## Cs2SiS3 (C2/m, #12)
HSE12s results
calculated smallest direct gap: 4.085 eV

## lithium indium oxide (LiInO2) (R-3m, #166)
LDA results
remark: doubtful: the cell is unstable against strain in DFT
elastic constant C11: 186.5 GPa
elastic constant C12: 70.24 GPa
elastic constant C13: 58.37 GPa
elastic constant C33: 267.8 GPa
elastic constant C44: -15.79 GPa

## Ti4TaC5 (I4/m, #87)
BEEF-vdW results
formation energy: -0.9 eV/atom

## ordered Cd0.4Zn0.6S0.4Te0.6 (R3m, #160), -1% equibiaxial strain in (0001)
r²SCAN results
volume: 27 Å³/atom

## Pb4GaTaO8 (Cmmm)
HSE results
reflectance at 589 nm: 20.67 %
refractive index at 589 nm: 2.667
extinction coefficient at 589 nm: 0.000
refractive index at 193 nm: 2.788
extinction coefficient at 193 nm: 1.795

## NbV5 (P-3m1, #164), uniaxial [0001] strain of +2%
rSCAN results
density of states within about 0.2 eV of the Fermi level: 1.639 states/eV per atom

## 1T-niobium diselenide, uniaxial [11-20] strain of +2.4%
HSE06+D3(BJ) results
calculated band gap: 0.0 eV
experiment: unstrained NbSe2 (P63/mmc): band gap 0 eV (a metal, no gap)

## Ca3N2 (P63/mmc)
HSE results
volume: 19 Å³/atom

## ordered Sr0.5Ca0.5WO4 (I-4, #82)
r²SCAN results
formation energy: -2.9 eV/atom

## WFeB2 (Pnma, #62), uniaxial [001] strain of +1%
r²SCAN results
longest distance from Fe to its first shell of neighbours: 2.075 Å
mean transverse strain: -0.268 %

## Fe2Pt3Pd7 (C2/m, #12), under +3.6% shear between [010] and [100]
LDA results
net magnetic moment: 0.7 μB/atom

## BaAgCuSb2 (P4/nmm, #129)
GGA-PBEsol results
elastic constant C33: 96.05 GPa
elastic constant C44: 35.82 GPa
Poisson's ratio (Hill average): 0.309
longitudinal speed of sound in a polycrystal: 3.703 km/s
transverse speed of sound in a polycrystal: 1.947 km/s
elastic Debye temperature: 224.2 K

## BaVNiP2 (I-4m2, #119), +2% equibiaxial strain in (001)
GGA-PBEsol results
energy relative to the unstrained cell: 6.737 meV/atom
mean in-plane stress, positive in tension: 2.967 GPa

## C6F4Cl2 (P21/c)
LDA results
remark: doubtful: it includes the strain energy of another functional's geometry
formation energy: -0.7 eV/atom

## TiW3CN3 (P3m1, #156)
RPA@r2SCAN results
formation energy: -0.4 eV/atom

## Cu6Fe2SnS8 (P-4m2), +3% biaxial strain in the (001) plane, other dimensions held
HSE results
remark: not the ground state
calculated band gap: 0.0 eV

## SrZn2O3 (Immm, #71)
HSEsol results
lowest optical phonon at the zone centre (negative if imaginary): 97.95 cm⁻¹

## ordered Mo0.5W0.5Al3 (C2/m, #12)
GGA-PBEsol results
mean distance from the Mo site to its 12 nearest neighbours: 2.772 Å

## rubidium lead triiodide (RbPbI3) (R-3c, #167)
HSE results
calculated band gap: 2.4 eV

## FePO4 (C2)
r²SCAN results
largest spin moment on one atom: 4.047 μB
experiment: FePO4 (Pnma): ordered moment 4.15 μB (for Fe, at 2 K, by neutron diffraction, on a powder)

## CaZnSSe (R3m, #160)
GGA-PBEsol results
remark: doubtful: the cell is unstable against strain in DFT
elastic constant C11: 63.04 GPa
elastic constant C12: 38.20 GPa
elastic constant C13: 36.21 GPa
elastic constant C33: 88.36 GPa
elastic constant C44: -5.48 GPa

## ZrMn2Cd3 (P4/mmm, #123)
MACE-MPA-0 (machine-learned potential) results
remark: doubtful: it relaxed to a cell whose proportions differ from the given one's by over 8%
volume: 19 Å³/atom

## ScPt6Ga (P4/mmm, #123)
HSE results
remark: without LO-TO splitting
highest zone-center phonon frequency: 258 cm-1

## MgZrCoIn (F-43m, #216)
r²SCAN results
hole mass (harmonic mean over directions): 1.036 m_e
shear modulus (Hill average): 51.72 GPa
Young's modulus (Hill average): 134.6 GPa
elastic constant C11: 157.5 GPa
elastic constant C12: 90.79 GPa

## ordered W0.5Mo2.5Al (P-4m2, #115)
HSEsol results
calculated band gap: 0.0 eV

## InBiV2O8 (I-4)
GGA-PBEsol results
formation energy: -2.0 eV/atom

## MnAu5Sb (P4/mmm)
r²SCAN results
bulk modulus: 110 GPa

## NiAgPd2Sn2 (P3m1, #156)
r²SCAN results
volume: 17 Å³/atom

## KBaBi (P-62m)
AM05 results
remark: doubtful: the gap is so narrow that the bands may be inverted
mean electron effective mass: 0.07 m_e

## AuAgBr5 (C2/m, #12), +1.6% equibiaxial strain in (100)
rev-vdW-DF2 results
volume: 32 Å³/atom

## SnTe3 (P4/mmm, #123)
r²SCAN results
remark: doubtful
density of states within about 0.2 eV of the Fermi level: 0.488 states/eV per atom
mean Fermi velocity: 9.740 10⁵ m/s

## γ-GaSe (R3m), +0.8% uniaxial strain along [1-100]
HSE06+D3 results
lattice constant a: 3.780 Å
lattice constant c: 24.45 Å
density: 4.920 g/cm³
mean distance to the nearest neighbour: 2.454 Å
shortest distance from Se to its first shell of neighbours: 2.459 Å
longest distance from Se to its first shell of neighbours: 2.465 Å
experiment: unstrained GaSe (3-layer polytype, R3m): a = 3.75, c = 24 Å; unstrained GaSe (hexagonal): density 5.03 g/cm³ (300 K)